Relaxed structures from a DFT study of interstitial Pt in CdSe (P63mc)

They can include metastable forms and reference structures, such as a clean host or a free molecule. Learned potentials proposed many of the starting structures, and made any amorphous part.

A periodic cell (Cd48PtSe48, charge +1, atomic moments summing to 0.8 μB), relaxed in r2SCAN+rVV10:
97
Lattice="0 0 14.0861 12.9489 7.476 0 0 14.9521 0" pbc="T T T"
Cd 0.036 2.53 0.006
Cd 2.181 6.197 0.001
Cd 6.488 13.687 0.008
Cd 2.136 13.756 0.002
Cd 4.329 17.425 0.001
Cd 8.641 17.426 0.001
Cd 12.94 17.479 0.01
Cd 10.791 21.147 0
Cd 6.483 6.168 0.072
Pt 6.495 9.472 1.137
Se 2.188 6.22 2.642
Se 0.085 9.983 2.648
Se 12.903 9.981 2.645
Se 2.175 13.699 2.642
Se 10.802 13.7 2.639
Se 6.491 13.794 2.637
Se 4.287 17.404 2.643
Se 8.699 17.403 2.642
Se 10.789 21.17 2.642
Se 6.487 6.081 2.715
Se 4.49 10.042 2.69
Se 8.496 10.036 2.687
Cd 2.111 1.235 3.512
Cd 0.011 5.001 3.521
Cd 2.252 8.708 3.464
Cd 10.74 8.707 3.462
Cd 0.016 12.478 3.528
Cd 8.604 12.553 3.547
Cd 10.877 16.186 3.51
Cd 6.491 16.276 3.538
Cd 4.282 4.904 3.563
Cd 4.376 12.559 3.551
Cd 8.691 19.856 3.561
Cd 6.496 8.463 3.783
Se 2.164 1.274 6.148
Se 2.182 8.746 6.11
Se 10.8 8.746 6.108
Se 10.813 16.228 6.146
Se 0.022 5.013 6.154
Se 4.315 4.993 6.193
Se 0.008 12.488 6.16
Se 4.333 12.51 6.18
Se 8.647 12.512 6.178
Se 6.488 16.245 6.171
Se 8.66 19.944 6.191
Se 6.489 8.719 6.343
Cd 0.006 2.517 7.001
Cd 2.168 6.268 7.033
Cd 10.807 6.267 7.031
Cd 0.023 9.989 7.004
Cd 4.281 10.025 7.026
Cd 8.698 10.025 7.018
Cd 2.157 13.744 7.024
Cd 10.823 13.746 7.02
Cd 6.49 13.761 7.043
Cd 4.316 2.5 7.056
Cd 6.488 6.166 7.091
Cd 8.66 17.452 7.056
Se 0.022 2.519 9.645
Se 0.023 9.996 9.648
Se 4.337 2.513 9.692
Se 2.177 6.245 9.674
Se 6.492 6.226 9.728
Se 10.805 6.244 9.671
Se 4.277 10.031 9.676
Se 8.719 10.034 9.67
Se 2.151 13.748 9.66
Se 10.835 13.747 9.657
Se 6.494 13.752 9.677
Se 8.654 17.461 9.692
Cd 6.499 8.796 10.244
Cd 2.17 1.278 10.547
Cd 0.016 4.997 10.543
Cd 2.144 8.724 10.544
Cd 10.849 8.723 10.538
Cd 0.017 12.476 10.543
Cd 4.319 12.539 10.52
Cd 8.668 12.539 10.519
Cd 10.824 16.23 10.545
Cd 4.312 4.995 10.583
Cd 6.493 16.235 10.584
Cd 8.67 19.943 10.582
Se 6.478 8.577 13.02
Se 2.159 1.274 13.19
Se 0.011 5.002 13.188
Se 4.33 4.965 13.225
Se 2.119 8.696 13.198
Se 10.861 8.693 13.193
Se 0.014 12.476 13.189
Se 4.299 12.552 13.166
Se 8.676 12.553 13.166
Se 6.485 16.188 13.22
Se 10.814 16.232 13.188
Se 8.637 19.919 13.225
Cd 4.143 10.09 13.99
Cd 8.833 10.085 13.972
Cd 10.838 13.761 14.084

A periodic cell (Cd24PtSe24, charge +1, atomic moments summing to 0.8 μB), relaxed in r2SCAN+rVV10 with forces of up to 0.21 eV/Å left:
49
Lattice="8.6326 0 -7.0431 -4.3163 7.476 -7.0431 4.3163 7.476 7.0431" pbc="T T T"
Cd 2.129 8.696 -10.526
Cd 6.417 8.766 -10.498
Cd 4.204 4.97 -10.395
Se 2.134 8.69 -7.895
Se 6.451 8.665 -7.89
Se 4.283 4.949 -7.804
Cd 8.593 2.444 -7.046
Cd 2.096 6.207 -7.033
Cd 6.462 6.187 -7.002
Cd -0.028 9.928 -7.044
Cd 4.294 9.93 -7.046
Cd 6.468 13.638 -7.014
Se 8.611 9.984 -4.474
Se 4.293 2.47 -4.367
Se 8.584 2.451 -4.402
Se -2.233 6.201 -4.443
Se 2.198 6.211 -4.394
Se 6.496 6.224 -4.365
Se -0.022 9.871 -4.401
Se 4.346 9.95 -4.405
Se 6.471 13.693 -4.382
Cd 0.008 12.371 -3.555
Cd 4.308 12.444 -3.562
Cd 8.622 4.926 -3.498
Cd 4.344 4.956 -3.496
Cd 2.186 8.707 -3.544
Cd 2.255 1.118 -3.417
Cd 0.087 5.119 -3.391
Cd 10.745 8.53 -3.428
Cd 6.432 8.68 -3.448
Se 4.305 4.939 -0.863
Se 8.629 4.94 -0.865
Se 2.145 8.678 -0.907
Se -0.038 12.421 -0.923
Se 4.301 12.437 -0.921
Se 2.123 1.188 -0.817
Se 0 4.958 -0.792
Se 6.467 8.694 -0.844
Se 10.758 8.654 -0.823
Cd -0.006 9.942 -0.083
Cd 4.276 9.956 -0.078
Cd 2.125 13.61 -0.05
Cd 2.174 6.215 0
Cd 6.468 6.186 -0.031
Cd 8.619 9.915 0.04
Se 2.157 6.146 2.638
Se 6.45 6.183 2.615
Se 4.407 9.906 2.578
Pt 2.301 11.112 2.684

A periodic cell (Cd48PtSe48, charge +1, atomic moments summing to 0.8 μB), relaxed in r2SCAN+rVV10 with forces of up to 0.12 eV/Å left:
97
Lattice="0 0 14.0861 12.9489 7.476 0 0 14.9521 0" pbc="T T T"
Cd 4.344 2.509 0.036
Cd 6.49 6.211 0.018
Cd 0.019 9.956 0.024
Cd 4.311 9.986 0.028
Cd 8.646 9.95 0.024
Cd 2.149 13.67 0.03
Cd 6.429 13.725 0.03
Cd 10.792 13.682 0.036
Cd 8.608 17.431 0.028
Cd 2.212 6.254 0.064
Cd 10.791 21.125 0.053
Se 0 2.485 2.629
Se 4.329 2.5 2.669
Se 2.183 6.237 2.691
Se 6.48 6.224 2.657
Se 0.004 9.958 2.661
Se 4.318 9.974 2.666
Se 8.626 9.953 2.657
Se 2.151 13.686 2.663
Se 6.444 13.717 2.661
Se 10.788 13.705 2.668
Se 8.623 17.435 2.665
Se 10.792 21.149 2.683
Cd 0.008 4.976 3.489
Cd 2.163 8.733 3.546
Cd 6.465 8.711 3.529
Cd 10.794 8.708 3.486
Cd 8.609 12.459 3.467
Cd 2.164 16.189 3.481
Cd 10.788 16.202 3.526
Cd 8.62 19.922 3.545
Cd 4.335 4.982 3.557
Cd 0.006 12.439 3.553
Cd 4.307 12.456 3.552
Cd 6.471 16.196 3.555
Se 10.772 8.705 6.131
Se 8.607 12.461 6.112
Se 12.946 12.463 6.133
Se 2.159 16.192 6.124
Se 4.328 4.98 6.196
Se 2.164 8.729 6.186
Se 6.478 8.715 6.171
Se 0.006 12.446 6.193
Se 4.309 12.461 6.189
Se 6.469 16.192 6.192
Se 10.794 16.192 6.169
Se 8.618 19.918 6.187
Cd 12.929 9.963 6.933
Cd 2.15 6.225 6.993
Cd 10.783 6.224 6.994
Cd 4.331 9.968 7.031
Cd 8.638 9.989 6.988
Cd 2.156 13.722 7.03
Cd 6.483 13.694 7.036
Cd 10.77 13.682 6.963
Cd 4.297 17.431 7.025
Cd 8.635 17.425 7.039
Cd 12.947 17.43 7.047
Cd 6.479 6.235 7.058
Se 0.14 2.406 9.593
Se 8.626 10.055 9.642
Se 10.652 13.659 9.622
Se 4.33 2.533 9.678
Se 2.209 6.255 9.654
Se 6.517 6.274 9.705
Se 0.003 9.911 9.696
Se 4.323 9.997 9.68
Pt 11.049 11.099 9.713
Se 2.104 13.724 9.682
Se 6.395 13.729 9.68
Se 8.647 17.41 9.687
Se 10.793 21.107 9.653
Cd 4.361 5.02 10.582
Cd 10.725 8.544 10.644
Cd 2.196 8.729 10.582
Cd 6.409 8.735 10.642
Cd 4.25 12.483 10.565
Cd 6.466 16.21 10.56
Cd 8.631 19.901 10.578
Cd 12.946 19.879 10.581
Cd 0.097 5.172 10.681
Cd 8.485 12.527 10.7
Cd 2.346 16.128 10.713
Cd 10.791 16.254 10.661
Se 4.329 4.987 13.217
Se 2.174 8.721 13.22
Se 4.303 12.46 13.205
Se 6.466 16.196 13.202
Se 8.636 19.913 13.217
Se 12.946 19.913 13.216
Se 0.039 5.014 13.284
Se 6.474 8.721 13.252
Se 10.784 8.668 13.258
Se 8.605 12.46 13.3
Se 2.17 16.191 13.303
Se 10.788 16.18 13.264
Cd 12.925 9.974 14.071

A periodic cell (Cd24PtSe24, charge +1, atomic moments summing to 0.8 μB), relaxed in r2SCAN+rVV10:
49
Lattice="8.6326 0 -7.0431 -4.3163 7.476 -7.0431 4.3163 7.476 7.0431" pbc="T T T"
Cd 2.163 8.622 -10.526
Cd 6.481 8.767 -10.549
Se 4.27 5.015 -7.911
Se 2.136 8.673 -7.899
Se 6.474 8.698 -7.902
Cd 4.461 2.56 -7.155
Cd 4.296 9.912 -7.062
Cd 8.604 2.486 -6.98
Cd 2.074 6.195 -7.016
Cd 6.46 6.209 -7.048
Cd 0.037 9.949 -6.981
Cd 6.429 13.673 -7.034
Se 4.257 2.301 -4.377
Se 8.587 2.457 -4.355
Se 6.419 6.086 -4.401
Se 2.11 6.234 -4.382
Se -2.191 6.271 -4.359
Se 4.273 9.992 -4.418
Se 8.609 9.967 -4.436
Se 6.501 13.651 -4.407
Se 0.028 10.016 -4.35
Cd 6.441 8.639 -3.877
Cd 4.199 4.88 -3.594
Cd 8.658 4.951 -3.553
Cd -0.054 5.058 -3.457
Cd 2.168 8.719 -3.488
Cd 10.709 8.687 -3.523
Cd 8.647 12.437 -3.508
Cd 4.38 12.453 -3.462
Cd 1.914 1.304 -3.245
Se 6.329 8.788 -1.113
Se 4.231 4.909 -0.94
Se 8.653 4.909 -0.919
Se 2.153 8.712 -0.855
Se 10.835 8.668 -0.893
Se -0.026 12.474 -0.903
Se -0.021 4.957 -0.832
Se 4.261 12.416 -0.84
Se 2.153 1.225 -0.699
Cd 6.429 6.03 -0.175
Cd -0.003 9.982 -0.052
Cd 2.127 6.229 -0.014
Cd 4.274 9.949 0.121
Cd 2.12 13.645 0.054
Pt 7.038 8.345 1.127
Se 2.156 6.223 2.621
Se 6.575 6.293 2.646
Se 4.19 10.04 2.746
Cd 4.33 5.051 3.504

A periodic cell (Cd48PtSe48, charge +1, atomic moments summing to 0.8 μB), relaxed in r2SCAN+rVV10:
97
Lattice="0 0 14.0861 12.9489 7.476 0 0 14.9521 0" pbc="T T T"
Cd 10.765 6.238 -0.001
Cd 10.816 13.707 -0.001
Cd 4.328 17.411 0.004
Cd 4.282 9.983 0.097
Pt 7.082 8.357 1.121
Se 4.34 2.549 2.641
Se 2.127 6.257 2.634
Se 12.923 9.977 2.626
Se 10.74 13.65 2.639
Se 6.433 13.711 2.627
Se 2.126 13.774 2.633
Se 12.869 17.438 2.631
Se 8.607 17.459 2.627
Se 10.841 21.152 2.63
Se 6.587 6.335 2.67
Se 8.585 9.808 2.676
Se 4.171 10.049 2.731
Cd 2.159 1.315 3.504
Cd 4.311 5.064 3.452
Cd 10.827 8.654 3.534
Cd 0.042 12.434 3.535
Cd 8.553 12.413 3.459
Cd 12.932 12.455 3.518
Cd 6.473 16.201 3.514
Cd 10.727 16.157 3.499
Cd 8.712 19.935 3.537
Cd 2.039 8.731 3.558
Cd 4.251 12.556 3.556
Cd 6.236 8.841 3.791
Se 4.319 4.988 6.102
Se 8.625 12.453 6.106
Se 2.168 16.198 6.142
Se 10.796 16.187 6.139
Se 0.008 4.985 6.154
Se 2.139 8.715 6.19
Se 10.815 8.71 6.165
Se 0.023 12.445 6.17
Se 4.312 12.482 6.188
Se 6.478 16.187 6.15
Se 8.655 19.922 6.166
Se 6.455 8.724 6.351
Cd 0.025 2.496 7.019
Cd 4.324 2.497 6.997
Cd 2.171 6.218 7.033
Cd 6.477 6.154 7.029
Cd 8.69 9.993 7.016
Cd 6.487 13.702 7.035
Cd 10.786 13.698 6.998
Cd 8.642 17.419 7.012
Cd 10.817 21.169 7.025
Cd 4.246 10.012 7.079
Cd 2.155 13.725 7.06
Cd 12.932 17.436 7.062
Se 10.788 13.691 9.643
Se 4.319 17.434 9.64
Se 8.636 17.405 9.65
Se 0.029 2.494 9.656
Se 6.479 6.139 9.676
Se 2.151 6.233 9.673
Se -0.001 9.958 9.697
Se 4.296 9.977 9.716
Se 8.699 9.994 9.666
Se 2.157 13.696 9.695
Se 6.461 13.7 9.675
Se 10.812 21.167 9.662
Cd 6.516 8.686 10.201
Cd 4.271 4.952 10.538
Cd 10.842 8.7 10.518
Cd 8.625 12.49 10.54
Cd 12.938 12.457 10.536
Cd 2.169 16.191 10.542
Cd 6.466 16.199 10.533
Cd 10.791 16.171 10.539
Cd 8.681 19.886 10.513
Cd 2.146 8.708 10.588
Cd 0.005 12.446 10.576
Cd 4.314 12.471 10.59
Se 6.35 8.804 12.986
Se -0.001 4.976 13.18
Se 4.25 4.952 13.188
Se 2.151 8.742 13.227
Se 10.875 8.703 13.163
Se 4.285 12.449 13.228
Se 8.618 12.521 13.19
Se 2.185 16.188 13.184
Se 6.477 16.195 13.178
Se 10.803 16.174 13.182
Se 8.687 19.865 13.156
Se 12.927 19.941 13.211
Cd 6.474 6.022 13.946
Cd 8.815 10.066 13.97
Cd 0.059 2.497 14.072
Cd 2.119 6.26 14.078
Cd 2.132 13.708 14.079
Cd 6.42 13.717 14.07
Cd 8.649 17.387 14.073
Cd 12.932 17.453 14.075

A periodic cell (Cd24PtSe24), relaxed in r2SCAN+rVV10:
49
Lattice="8.6326 0 -7.0431 -4.3163 7.476 -7.0431 4.3163 7.476 7.0431" pbc="T T T"
Se 6.399 9.108 -8.245
Se 4.145 4.837 -7.987
Se 2.151 8.76 -7.92
Cd 6.468 5.822 -7.507
Cd 8.6 2.391 -7.076
Cd 6.407 13.615 -7.062
Cd 2.178 6.303 -7.031
Cd 8.55 9.825 -6.876
Cd 4.291 9.866 -6.822
Pt 6.434 7.991 -6.115
Se 8.64 2.589 -4.452
Se -2.156 6.16 -4.379
Se 6.517 6.248 -4.396
Se 2.179 6.351 -4.404
Se 0.01 10.027 -4.449
Se 6.419 13.811 -4.41
Se 4.332 2.566 -4.345
Se 8.688 10.032 -4.261
Se 4.273 10.094 -4.204
Cd -2.151 8.691 -3.846
Cd 0.095 4.976 -3.638
Cd 8.532 12.544 -3.573
Cd 2.194 1.276 -3.487
Cd 6.536 1.338 -3.513
Cd 4.314 5.098 -3.543
Cd 8.689 5.047 -3.428
Cd 2.108 8.81 -3.436
Cd 6.478 8.816 -3.422
Cd -0.009 12.453 -3.404
Cd 4.288 12.608 -3.425
Se 0.141 4.839 -0.995
Se 4.267 4.996 -0.896
Se 2.158 1.178 -0.843
Se 8.546 4.898 -0.8
Se 2.095 8.709 -0.809
Se 6.425 8.665 -0.81
Se 10.741 8.657 -0.842
Se -0.03 12.366 -0.773
Se 4.333 12.468 -0.795
Cd 4.294 2.512 -0.054
Cd 4.269 9.948 -0.014
Cd 2.118 13.628 0.01
Cd 2.135 6.227 0.063
Cd 6.421 6.173 0.051
Cd 8.586 9.872 0.069
Se 4.348 9.953 2.635
Se 2.19 6.264 2.696
Se 6.424 6.263 2.695
Cd 2.206 8.752 3.569

A periodic cell (Cd24PtSe24, charge +3, net moment 1 μB), relaxed in HSE06 with forces of up to 0.13 eV/Å left:
49
Lattice="8.6326 0 -7.0431 -4.3163 7.476 -7.0431 4.3163 7.476 7.0431" pbc="T T T"
Pt 4.336 7.672 -13.161
Cd 4.376 4.919 -10.501
Se 4.395 4.83 -7.892
Se 2.072 8.685 -7.873
Se 6.475 8.801 -7.844
Cd 6.366 13.421 -7.237
Cd 2.325 6.208 -7.085
Cd 4.237 9.922 -7.057
Cd 6.337 6.329 -7.016
Cd -0.105 9.877 -6.951
Cd 4.395 2.364 -6.857
Se -2.565 6.603 -4.684
Se 6.956 14.047 -4.683
Se 2.223 6.3 -4.457
Se 8.65 2.432 -4.441
Se 6.443 6.251 -4.398
Se 4.423 9.916 -4.428
Se 0.102 9.976 -4.355
Se 8.754 9.928 -4.298
Se 4.21 2.509 -4.248
Cd 8.608 5.067 -3.59
Cd 0.361 4.851 -3.482
Cd 4.318 5.028 -3.461
Cd 2.252 8.736 -3.472
Cd 6.58 8.721 -3.458
Cd 4.002 12.243 -3.48
Cd 2.061 1.236 -3.396
Cd 6.392 1.387 -3.413
Cd 10.875 8.676 -3.352
Cd -2.032 8.891 -3.382
Se 8.495 4.898 -0.962
Se -0.019 5.337 -0.967
Se 2.247 8.779 -0.852
Se 0.04 12.364 -0.903
Se 4.506 12.397 -0.945
Se 4.242 4.886 -0.832
Se 6.594 8.658 -0.831
Se 1.913 1.181 -0.676
Se 11.022 8.645 -0.628
Cd 2.323 13.46 -0.183
Cd -0.01 3.009 -0.016
Cd 6.377 6.178 -0.018
Cd 4.449 9.912 -0.006
Cd 2.25 6.33 0.053
Cd 0.075 9.892 0.113
Se 6.481 6.284 2.641
Se 2.183 6.235 2.692
Se 4.289 9.973 2.652
Cd 4.343 4.982 3.483

A periodic cell (Cd24PtSe24, charge +2), relaxed in HSE06:
49
Lattice="8.6326 0 -7.0431 -4.3163 7.476 -7.0431 4.3163 7.476 7.0431" pbc="T T T"
Pt 4.361 7.572 -13.236
Cd 4.418 4.963 -10.499
Cd 6.505 8.892 -10.491
Se 4.371 4.778 -7.88
Se 2.113 8.659 -7.915
Se 6.442 8.695 -7.881
Cd 6.543 13.362 -7.253
Cd 2.299 6.183 -7.083
Cd 4.26 9.945 -7.107
Cd 6.327 6.248 -6.97
Cd -0.109 9.763 -7.017
Cd 8.687 9.71 -6.93
Cd 4.429 2.297 -6.837
Cd 8.667 2.93 -6.794
Se -2.509 6.567 -4.736
Se 6.98 14.05 -4.666
Se 4.408 9.981 -4.451
Se 2.22 6.305 -4.446
Se 0.064 9.915 -4.424
Se 6.418 6.328 -4.345
Se 8.771 9.949 -4.302
Se 4.262 2.499 -4.227
Se 8.688 2.8 -4.199
Cd 4.083 12.356 -3.565
Cd 6.543 1.445 -3.475
Cd 0.284 4.944 -3.46
Cd 2.246 8.77 -3.503
Cd 6.56 8.809 -3.46
Cd 2.048 1.294 -3.414
Cd 4.322 5.029 -3.444
Cd 8.612 5.274 -3.395
Se 0 12.079 -1.067
Se 4.448 12.444 -0.987
Se -0.044 5.213 -0.901
Se 2.273 8.706 -0.879
Se 4.237 4.834 -0.81
Se 8.53 4.999 -0.784
Se 6.577 8.679 -0.827
Se 1.877 1.13 -0.713
Se 11.073 8.621 -0.626
Cd 2.131 13.349 -0.304
Cd 4.427 9.963 -0.053
Cd 6.322 6.205 0.019
Cd 2.211 6.265 0.055
Se 4.305 10.063 2.612
Se 2.186 6.341 2.701
Se 6.433 6.32 2.666
Cd 4.285 4.934 3.359
Cd 2.304 8.765 3.717

A periodic cell (Cd24PtSe24, charge +1, net moment 1 μB), relaxed in HSE06:
49
Lattice="8.6326 0 -7.0431 -4.3163 7.476 -7.0431 4.3163 7.476 7.0431" pbc="T T T"
Cd 4.362 5.029 -10.596
Cd 6.426 8.724 -10.591
Se 4.29 4.989 -7.961
Se 2.101 8.736 -7.966
Se 6.439 8.749 -7.952
Cd 6.436 6.255 -7.164
Cd 2.145 6.257 -7.122
Cd 4.257 9.912 -7.062
Cd 4.325 2.531 -7.04
Cd -0.03 9.933 -7.011
Cd 8.566 9.987 -7.04
Se 6.634 6.164 -4.509
Se 2.183 6.4 -4.468
Se 4.295 2.463 -4.403
Se 8.596 2.497 -4.422
Se -2.091 6.24 -4.407
Pt 4.583 7.317 -4.375
Se 4.197 9.885 -4.415
Se -0.093 10.037 -4.384
Se 8.666 10.011 -4.4
Se 6.469 13.676 -4.396
Cd 6.461 1.224 -3.553
Cd 0.038 4.98 -3.492
Cd 4.316 12.484 -3.474
Cd 4.256 4.82 -3.37
Cd 8.789 4.886 -3.377
Cd 1.962 8.825 -3.364
Cd 6.59 8.874 -3.389
Se 2.137 1.236 -0.869
Se 0.002 4.996 -0.883
Se 10.773 8.731 -0.859
Se 4.301 12.441 -0.86
Se -0.021 12.473 -0.858
Se 4.278 4.968 -0.783
Se 8.612 4.964 -0.793
Se 2.116 8.733 -0.777
Se 6.477 8.734 -0.798
Cd -0.011 2.501 -0.028
Cd 2.119 6.23 0.048
Cd 6.446 6.229 0.008
Cd 10.779 6.244 0.006
Cd 4.301 9.964 0.026
Cd 2.143 13.703 -0.007
Se 6.474 6.199 2.653
Se 2.139 6.282 2.686
Se 4.356 9.99 2.665
Cd 6.472 8.675 3.541
Cd 4.293 5.036 3.551
Cd 2.185 8.774 3.551

A periodic cell (Cd24PtSe24), relaxed in HSE06:
49
Lattice="8.6326 0 -7.0431 -4.3163 7.476 -7.0431 4.3163 7.476 7.0431" pbc="T T T"
Cd 4.331 4.958 -10.513
Cd 2.185 8.638 -10.47
Cd 6.565 8.709 -10.411
Se 4.26 4.988 -7.878
Se 6.422 8.726 -7.81
Se 2.088 8.757 -7.84
Cd 8.325 2.635 -7.542
Cd 6.385 6.243 -6.967
Cd 2.097 6.257 -7.039
Cd 8.613 9.94 -7.024
Cd 4.248 9.975 -7.004
Cd 6.474 13.672 -6.983
Cd -2.247 6.245 -6.913
Cd -0.143 9.947 -6.859
Se 4.397 2.46 -4.43
Se 2.246 6.212 -4.389
Se 4.356 9.977 -4.352
Se 8.608 9.963 -4.386
Se 6.482 13.662 -4.35
Se 8.637 2.432 -4.33
Se -2.14 6.202 -4.286
Se 6.526 6.19 -4.338
Se 0.107 9.959 -4.237
Cd 0.072 5.024 -3.564
Cd 4.368 4.92 -3.499
Cd 8.719 4.937 -3.525
Cd 2.262 8.676 -3.453
Cd 6.484 8.691 -3.486
Cd 0.074 12.471 -3.451
Cd 4.32 12.455 -3.433
Se 2.411 1.039 -1.167
Se 10.601 8.627 -0.979
Se 4.314 4.905 -0.863
Se 8.645 4.968 -0.877
Se -0.06 5.146 -0.932
Se 2.135 8.669 -0.818
Se 6.411 8.679 -0.84
Se -0.02 12.432 -0.82
Se 4.254 12.455 -0.802
Cd 2.194 6.158 0.006
Cd 6.465 6.161 -0.025
Cd 4.269 9.966 -0.006
Cd 8.553 9.971 -0.015
Pt 1.483 1.555 0.982
Se 2.226 6.168 2.638
Se 6.512 6.201 2.616
Se 4.259 9.989 2.655
Cd 6.466 8.751 3.21
Cd 2.104 8.655 3.431

A periodic cell (Cd24PtSe24, charge +4), relaxed in HSE06 with forces of up to 0.14 eV/Å left:
49
Lattice="8.6326 0 -7.0431 -4.3163 7.476 -7.0431 4.3163 7.476 7.0431" pbc="T T T"
Pt 4.342 7.491 -13.194
Se 4.468 4.864 -7.874
Se 1.986 8.671 -7.885
Se 6.528 8.93 -7.877
Cd -1.664 6.065 -7.156
Cd 8.559 3.019 -7.144
Cd 2.375 6.21 -7.085
Cd 6.4 6.445 -7.08
Cd 4.194 9.805 -7.082
Cd 6.086 13.391 -7.144
Cd 4.409 2.386 -6.872
Cd -0.113 9.97 -6.866
Cd 8.709 10.103 -6.87
Se 8.628 2.036 -4.685
Se -2.516 6.515 -4.685
Se 6.93 13.923 -4.686
Se 2.22 6.338 -4.465
Se 6.387 6.257 -4.46
Se 4.394 9.894 -4.462
Se 4.213 2.506 -4.264
Se 8.732 9.878 -4.261
Se 0.097 10.093 -4.261
Cd 0.387 4.841 -3.528
Cd 4.291 5.016 -3.468
Cd 8.591 5.395 -3.518
Cd 6.517 8.708 -3.458
Cd 4 12.224 -3.521
Cd 2.089 1.241 -3.361
Cd 6.337 1.303 -3.43
Cd 10.884 8.646 -3.365
Cd 2.223 8.763 -3.448
Cd -2.004 8.856 -3.421
Cd 8.71 12.316 -3.419
Cd 0.055 12.564 -3.361
Se 8.344 4.795 -1.004
Se -0.019 5.354 -1.015
Se 4.646 12.307 -1.01
Se 4.177 4.923 -0.843
Se 6.623 8.636 -0.834
Se 2.187 8.881 -0.826
Se 1.909 1.153 -0.642
Se 11.034 8.555 -0.643
Se 0.048 12.753 -0.646
Cd 6.303 6.178 0.013
Cd 2.201 6.408 0.02
Cd 4.468 9.848 0.019
Se 2.222 6.209 2.669
Se 6.48 6.295 2.666
Se 4.303 9.943 2.67

A periodic cell (Cd24PtSe24, charge +2, net moment 2 μB), relaxed in HSE06:
49
Lattice="8.6326 0 -7.0431 -4.3163 7.476 -7.0431 4.3163 7.476 7.0431" pbc="T T T"
Se 2.155 8.72 -7.957
Se 4.297 4.96 -7.914
Se 6.438 8.697 -7.766
Cd 8.401 2.582 -7.242
Cd 6.432 6.169 -7.006
Cd 2.181 6.259 -7.044
Cd 8.633 9.931 -6.976
Cd 0.059 9.987 -7.03
Cd 4.251 9.985 -7.004
Cd 6.446 13.677 -7.021
Pt -2.984 8.253 -5.638
Se 8.631 2.425 -4.439
Se 4.277 2.515 -4.378
Se 6.515 6.172 -4.383
Se -2.231 6.282 -4.41
Se 2.224 6.298 -4.412
Se 0.148 10.023 -4.396
Se 4.381 9.976 -4.383
Se 8.621 9.969 -4.363
Se 6.452 13.699 -4.401
Cd 0.127 5.05 -3.563
Cd 6.383 1.199 -3.539
Cd 4.331 4.999 -3.496
Cd 8.718 5.061 -3.494
Cd 6.495 8.672 -3.506
Cd 10.75 8.706 -3.528
Cd 2.267 8.758 -3.465
Cd 4.33 12.442 -3.493
Cd 8.539 12.428 -3.492
Cd -1.835 8.9 -3.21
Se -0.02 5.038 -0.931
Se 4.306 4.97 -0.869
Se 8.619 4.958 -0.886
Se 6.428 8.684 -0.863
Se 10.668 8.67 -0.894
Se -0.096 12.379 -0.911
Se 4.361 12.422 -0.852
Se 2.167 1.241 -0.837
Se 2.129 8.709 -0.848
Cd 2.119 13.451 -0.167
Cd 2.171 6.22 -0.014
Cd 6.466 6.202 -0.004
Cd 4.289 9.918 0.011
Cd 8.545 9.956 0.011
Se 2.204 6.237 2.617
Se 6.512 6.236 2.655
Se 4.24 10.036 2.667
Cd 6.4 8.74 3.316
Cd 4.353 5.029 3.503

A periodic cell (Cd24PtSe24, charge +4), relaxed in DD-RSH-CAM with forces of up to 0.18 eV/Å left:
49
Lattice="8.6326 0 -7.0431 -4.3163 7.476 -7.0431 4.3163 7.476 7.0431" pbc="T T T"
Pt 4.341 7.49 -13.183
Se 4.477 4.86 -7.873
Se 1.978 8.666 -7.884
Se 6.528 8.939 -7.876
Cd 8.559 3.026 -7.15
Cd -1.656 6.062 -7.162
Cd 2.381 6.206 -7.084
Cd 6.401 6.451 -7.08
Cd 4.188 9.803 -7.082
Cd 6.08 13.386 -7.15
Cd 4.412 2.384 -6.872
Cd -0.118 9.968 -6.867
Cd 8.71 10.108 -6.869
Se 8.628 2.036 -4.686
Se -2.517 6.515 -4.687
Se 6.929 13.924 -4.687
Se 2.216 6.34 -4.467
Se 6.387 6.253 -4.461
Se 4.397 9.895 -4.463
Se 4.209 2.506 -4.263
Se 8.733 9.874 -4.26
Se 0.1 10.096 -4.261
Cd 0.365 4.856 -3.539
Cd 4.289 5.017 -3.469
Cd 8.588 5.368 -3.529
Cd 6.517 8.706 -3.459
Cd 4.025 12.235 -3.533
Cd 2.086 1.243 -3.356
Cd 6.336 1.305 -3.429
Cd 10.884 8.643 -3.361
Cd 2.224 8.764 -3.449
Cd -2.002 8.857 -3.42
Cd 8.709 12.314 -3.419
Cd 0.057 12.566 -3.357
Se 8.334 4.787 -1.01
Se -0.021 5.367 -1.021
Se 4.658 12.303 -1.016
Se 4.169 4.921 -0.843
Se 6.628 8.631 -0.834
Se 2.189 8.889 -0.826
Se 1.899 1.15 -0.632
Se 11.042 8.549 -0.634
Se 0.051 12.763 -0.636
Cd 6.298 6.174 0.016
Cd 2.2 6.414 0.022
Cd 4.475 9.847 0.021
Se 2.221 6.204 2.672
Se 6.485 6.297 2.67
Se 4.299 9.946 2.673
